First-principles data

SiP [R-3m], at 4.5 GPa / optPBE-vdW (remark: without LO-TO splitting) / ω_max(Γ) 558 1/cm [experiment: SiP (Cmc21) at ambient pressure: highest zone-centre phonon = 554 cm⁻¹ (polarised Raman)]
HgCd3Se2Te2 [Cmm2] / PET-OMat-S (machine-learned potential) (remark: without LO-TO splitting) / ω_max(Γ) 160 1/cm
Li3PS4 [P-43m] / hybrid DFT (HSE06) (remark: without LO-TO splitting) / ω_max(Γ) 547 1/cm
NaLiCdTiO4 [I-4], -3% biaxial strain in the (001) plane / DFT (r2SCAN) (remark: without LO-TO splitting) / ω_max(Γ) 742 1/cm